As measured, HgIn2Te4 (I-4) has a band gap of 0.86 eV (defect chalcopyrite, 298 K, structure assignment uncertain).
Task: estimate the SCAN result for defect chalcopyrite HgIn2Te4.
Answer: calculated band gap 0.7 eV

Experimentally, CdCl2 (R-3m) has a band gap of 6.4 eV (single crystal, near-normal-incidence reflectance).
Q: What does G0W0 from r²SCAN give for CdCl2 (cadmium chloride) in No. 166 (lattice parameters and atomic positions from r2SCAN+rVV10)?
A: The calculated band gap is 6.0 eV.

In experiments on SnO (P4/nmm), the band gap is 0.7 eV (indirect, optical absorption).
Q: What does PBE0 give for α-tin monoxide in No. 129?
A: The calculated band gap is 1.4 eV.

As measured, Ag3CuS2 (I41/amd) has an optical gap of 1.05 eV (at room temperature, by diffuse reflectance, on a powder).
Task: estimate the G0W0 from HSE06 result for jalpaite (Ag3CuS2) (single point on the r2SCAN geometry).
Answer: calculated band gap 1.2 eV